DFT results

Q: What does DFT (r2SCAN) give for MnCo (space group Pm-3m)?
A: The compression modulus is 206 GPa.

Task: estimate the DFT (r2SCAN) result for the (111) face of tantalum platinum phosphide (Ta4PtP) (space group P4/mcc).
Answer: surface energy per unit area 2.41 J/m²

Q: What does DFT (r2SCAN) give for the (101) surface of V2Mn5Co2Al3 (space group I-4m2)?
A: The surface energy per unit area is 2.24 J/m².

Task: estimate the hybrid DFT (HSE06) result for K5AuC4N4 (space group R3m).
Answer: calculated VBM–CBM gap 2.95 eV

Task: estimate the r2SCAN+U with independent particles and r2SCAN+U's gap, at 589 nm result for vanadium oxide (VO) (space group Pmmn) (gap: own, wavelength: 589, thickness: 500).
Answer: index of refraction at λ = 589 nm (if hν is below the direct bandgap) 2.56 and birefringence Δn at 589 nm for a photon energy below the direct gap 0.148

Task: estimate the DFT (r2SCAN) result for HfC2N4 (space group Pn-3m).
Answer: energy separation to the next conduction band at the CBM 0.00 eV, minimum VB1–VB2 splitting over states near the VBM 0.00 eV, effective hole mass mh* along the direction of smallest mass 1.25 m_0, highest hole effective mass in any crystal direction 1.25 m_0, energy separation between the VBM and the opposite-spin valence band edge 0.00 eV and energy separation between the highest and second-highest valence bands at the VBM k-point 0.00 eV

Task: estimate the DFT (r2SCAN) result for nickel platinum oxide (NiPtO2) (space group R-3m).
Answer: largest atom-resolved magnetic moment 1.11 Bohr magnetons, μ_0M_s 0.28 T, absolute spin polarisation at the Fermi level 79 % and energy gain of the FM state over the most stable alternative spin configuration 25 meV per magnetic atom

Task: estimate the DFT (r2SCAN) result for MoB (space group I41/amd).
Answer: calculated VBM–CBM gap 0.00 eV
In experiments on it, the band gap is 0 eV (α, metallic, no gap).

Task: estimate the DFT (r2SCAN) result for Li2PdAg2 intermetallic (space group R-3m).
Answer: volume per atom 15.4 A^3/atom

Q: What does DFT (r2SCAN) give for B2 FeCo (space group Pm-3m)?
A: The volume per atom is 11.4 A^3/atom.
In experiments on it, the volume is 11.66 Å³/atom (diffraction).

Q: What does DFT (r2SCAN) give for Y4Ba4K8Se11SI3Br (space group P21/m)?
A: The volume per atom is 33.8 A^3/atom.

Task: estimate the r2SCAN+rVV10 result for Cs3SbTe4 (space group Pnma) (temperature: 300).
Answer: maximum directional lattice thermal conductivity at 300 K from the Boltzmann transport equation with r2SCAN 0.28 W/m-K, isotope-pure κph at T = 300 K, averaged over directions (BTE, r2SCAN) 0.24 W/m-K, four-phonon contribution to the total scattering rate of heat-carrying phonons at 300 K (BTE, r2SCAN) 19.6 %, cutoff MFP giving half of the total lattice thermal conductivity at 300 K by the BTE with the r2SCAN meta-GGA 7.2 nm, a-axis lattice thermal conductivity at 300 K (r2SCAN, phonon BTE) 0.24 W/m-K and κL along b at 300 K (r2SCAN, phonon BTE) 0.28 W/m-K

Q: What does hybrid DFT (HSE06) give for MgSc2O4 (space group Fd-3m)?
A: The calculated min. direct gap is 5.75 eV, the density is 3.54 g/cm3 and the formation energy with respect to competing phases is 38 meV per atom.

Task: estimate the DFT (r2SCAN) result for aluminum bismuth arsenide (Al2BiAs) (space group I-42d) (carriers: holes, per-atom: 0.1).
Answer: r2SCAN Tc for p-type doping of 0.1 holes per atom 3.5 K, anisotropic Tc at a doping of 0.1 holes per atom (r2SCAN) 3.5 K, e-ph coupling parameter for 0.1 doped holes per atom using the r²SCAN functional 0.67 and logarithmic average phonon frequency ω_log at 0.1 holes per atom in r2SCAN 11.7 meV

Q: What does r2SCAN with the gap of HSE06, with independent particles give for rhombohedral PZT (TiZr3Pb4O12) (space group R3c)?
A: The highest principal refractive index n_max (532 nm) is 2.46.

Task: estimate the r2SCANh result for nickel tantalum oxide (NiTa2O6) (space group Pbcn).
Answer: ΔHf -2.77 eV/atom

Q: What does hybrid DFT (HSE06) give for As2Te2Se (space group C2/m)?
A: The calculated VBM–CBM gap is 1.01 eV.
In experiments on As2Te2Se (amorphous), the optical gap is 0.83 eV (298 K, photon energy where absorption coefficient is about 8 cm-1, optical transmission).

Q: What does Boltzmann equation in r2SCAN+U give for O'3-NiNaO2 (space group C2/m) (temperature: 300) (remark: without scattering by spins)?
A: The Tr(κph)/3 at 300 K from the phonon Boltzmann equation at the r2SCAN+U level is 17.07 W/m-K, the lattice thermal conductivity κl along the lowest-conductivity direction, calculated with r²SCAN+U at 300 K is 8.31 W/m-K and the ratio of the largest to the smallest principal lattice thermal conductivity at 300 K in r2SCAN with a Hubbard U correction is 3.6.

Task: estimate the DFT (r2SCAN) result for InSeO3Br (space group Pnma).
Answer: ΔHf -1.13 eV/atom

Task: estimate the r2SCAN+rVV10 result for indium rhodium sulfide (InRhS3) (space group R3c).
Answer: compression modulus 112 GPa

Q: What does r2SCAN+D4 give for mitrofanovite Pt3Te4?
A: The net transport spin polarization along the majority-spin direction is 0.00 %, the vF (rms) is 7.64 10⁵ m/s, the a-axis plasma energy ħω_p is 4.96 eV, the plasma frequency for light polarized along b is 4.96 eV, the intraband plasma frequency for c-axis polarisation is 2.99 eV and the ħω_p (minimum over directions) is 2.99 eV.

Q: What does hybrid DFT (HSE06) give for silver magnesium indium telluride (AgMg2InTe4) (space group I-42m)?
A: The Nv*K* (electrons, HSE06) is 0.9, the HSE06 electron effective mass along the lightest direction is 0.16 m_0, the HSE06 electron effective mass along the heaviest direction is 0.19 m_0, the minimum same-k energy spacing from the lowest conduction band to the next near the conduction band minimum in HSE06 is 1.09 eV, the assured electron Fermi-surface complexity factor Nv*K* at the HSE06 level is 0.9 and the assured conduction-band density of states effective mass at the HSE06 level is 0.16 m_0.

Task: estimate the DD-RSH-CAM with spin-orbit coupling result for TaOBr3 (space group I4/mmm).
Answer: offset of the lowest direct gap above the band gap calculated with DD-RSH-CAM 0.00 eV

Q: What does hybrid DFT (HSE06) give for CaZnSi7P2 (space group P21/m)?
A: The magnetic moment is 0.00 Bohr magnetons per atom.

Q: What does DFT (r2SCAN) give for Ac2Sb3S2 (space group Cmcm)?
A: The intraband plasma frequency for c-axis polarisation is 5.27 eV.

Q: What does r2SCAN+D4 give for Hg7Ge5F18 (space group P321)?
A: The ΔHf is -1.91 eV/atom.

Q: What does DFT (r2SCAN) give for AlCuSi2As4 (010) (space group Pc)?
A: The ionization potential is 5.12 eV.

Task: estimate the DFT (r2SCAN) result for the (41-50) face of Fe3Ni intermetallic (space group R-3m).
Answer: surface energy per unit area 2.65 J/m²

Task: estimate the DFT (r2SCAN) result for the (001) face of ScMnCo4Al2 intermetallic (space group I41/amd).
Answer: surface energy per unit area 2.25 J/m²

Q: What does r2SCAN+rVV10 give for thallium niobium iodide (Tl2NbI5) (space group P4/mmm)?
A: The density is 5.55 g/cm3, the formation energy with respect to competing phases is 151 meV per atom and the energy of cohesion is 2.87 eV/atom.

Task: estimate the DFT (r2SCAN) result for silver indium sulfide (AgInS2) (space group R-3m).
Answer: static εr 24.7

Task: estimate the r2SCAN+rVV10 result for ordered PbSe0.5S0.5 (space group R-3m).
Answer: compression modulus 57 GPa